Simulation summary

We ran optB88-vdW on spherocobaltite (cobalt carbonate) (remark: not the ground state) and found that its computed gap between filled and empty levels is 0.070 eV. We ran PET-OMat-S (machine-learned potential) on InCuSeS(010) surface (Cc) (11.9 Å thin film) and found that its surface energy is 0.35 J/m2. We ran PET-OMAD-S (machine-learned potential) on a N_{C} center (site 6 of 6) in MoSi5C6 (Cm) (1 of 18 replaced) and found that its substitution energy is -1.96 eV. We ran DFT (PBE) on a neutral H interstitial in Ti2SiGe (Pmmm) (32-atom cell, from the pure elements) and found that its formation energy is 0.82 eV. We ran rVV10 on a N_{S} center in Ge2SSe (Pmn2_1) (1 of 8 replaced) and found that its computed widest gap near the Fermi level is 0.965 eV and its computed gap between filled and empty levels is 0.000 eV. In the lab, undoped Ge2SSe (alloy, Pnma) shows a band gap of 1.28 eV (optical absorption). When SnGeSi4O12 (C2) is calculated with rigid-ion Morse (force field), the volume is 14.1 Å³/atom. When MoTiZnO6(010) surface (Cm) (3.7 Å thin film) is calculated with DFT-LDA, the computed smallest direct gap is 2.866 eV. We ran DFT-LDA on a neutral Hf vacancy (site 1 of 2) in Hf3TiC4 (R-3m) (32-atom cell) and found that its density of states within about 0.4 eV of the Fermi level is 0.288 states/eV per atom. We ran DFT (PBEsol) on Ga3PAsSb(11-20) surface (P3m1) (6.1 Å thin film) and found that its electron affinity is 4.84 eV. We ran rev-vdW-DF2 on a neutral Vac_{Se} center (next to 3 W) in TiWSe4 (P-6m2) (24 atoms per supercell) and found that its density of states within about 0.4 eV of the Fermi level is 0.391 states/eV per atom. We ran r2SCAN meta-GGA on CdMgTe2 (P3m1) and found that its volume is 34.5 Å³/atom. We ran PET-MAD-S 1.6 (machine-learned potential) on Ga3As2Bi (Cm) and found that its formation energy is -0.26 eV/atom. We ran r2SCAN meta-GGA on the (010) surface of Ta2WMo3 (Amm2) (9.2 Å film) (remark: doubtful) and found that its density of states within about 0.2 eV of the Fermi level is 0.666 states/eV per atom. We ran HSE06 hybrid DFT on a 2D slab of Sc4S3Se3 and found that its electron affinity is 4.65 eV. We ran DFT (PBEsol) on a neutral H_{i} center in zinc metasilicate (C2/m) (30-atom cell, μi = μi(pure element)) (remark: doubtful: it includes the strain energy of another functional's geometry) and found that its formation energy is 1.66 eV. When Hg substituting for In (next to 1 As and 3 P) in InGaPAs (Cm) (1 in 9) is calculated with DFT (PBE), the lattice constant a is 13.70 Å, the lattice constant b is 4.120 Å, the lattice constant c is 11.72 Å, the mean distance from the doped site to its 4 nearest neighbours is 2.568 Å and the change in volume per atom is -0.237 %. When the (100) surface of C54 TiSi2 (Fddd) (7.2 Å film) is calculated with DFT (PBEsol), the density of states within about 0.2 eV of the Fermi level is 0.635 states/eV per atom. When a 2D slab of ZrHf3Se8 (C2/m) (thickness of 2 layers) is calculated with PBE0@PBE, the computed band gap is 1.95 eV. When a 2D slab of MoSeTe (Cm) (1L) is calculated with rev-vdW-DF2, the electron effective mass is 0.64 m_e. When Au (Fm-3m) is calculated with DFT (PBE), the bulk modulus is 145 GPa. Experiment gives it a bulk modulus of 173.5 GPa (single crystal, from literature single-crystal elastic constants). When a neutral Lu_{Ta} center (site 1 of 2) in Ta2LuYO8 (C2) (24-atom cell, μi = μi(pure element)) is calculated with DFT (PBE), the formation energy is 3.94 eV. We ran DFT (PBEsol) on a Pt_{Co} center in CsCl-type SiCo (Pm-3m) (1 of 16 replaced) (remark: doubtful) and found that its density of states within about 0.4 eV of the Fermi level is 0.710 states/eV per atom, its spin polarisation near the Fermi level is -36.17 % and its net spin moment of the cell is 7.945 μB. We ran SCAN on gallium phosphate (I-4) and found that its computed band gap is 5.37 eV. Experimentally, GaPO4 (P3121) has a band gap of 7.1 eV. We ran MACE-MPA-0 (machine-learned potential) on Y2Si3N4O3 melilite(100) surface (3.8 Å thin film) and found that its surface energy is 1.68 J/m2. When Si2GeN4(010) surface (P2_1/m) (7.4 Å thin film) is calculated with revPBE, the electron affinity is 4.44 eV. We ran DFT (PBEsol) on a 2D slab of BiAgCl4 and found that its ionization potential is 6.23 eV. We ran PBEsol+D3 on S (Pbam) and found that its density of states within about 0.4 eV of the Fermi level is 0.430 states/eV per atom. We ran r2SCAN+D3(BJ) on Bi substituting for Te in Sb2Se2Te (R3m) (14.3% Bi) and found that its lattice constant a is 4.106 Å, its lattice constant c is 29.64 Å, its mean distance from the doped site to its 3 nearest neighbours is 2.992 Å and its change in volume per atom is 0.213 %. We ran DFT (PBEsol) on Cd5SeTe4(11-20) surface (R3m) (9.2 Å thin film) and found that its computed band gap is 1.27 eV. Experiment gives bulk Cd5SeTe4 (alloy, F-43m) a band gap of 1.43 eV (photoluminescence). We ran DFT-LDA on a P_{Si} center in zinc-blende SiGe (1 of 16 replaced) and found that its substitution energy is 0.45 eV. When W2MoO9 (Cmmm) is calculated with DFT (PBE), the bulk modulus is 172 GPa. We ran r2SCAN meta-GGA on delta-hafnium nitride(001) surface (20.4 Å thin film) (remark: doubtful: it includes the strain energy of another functional's geometry) and found that its surface energy is 1.71 J/m2.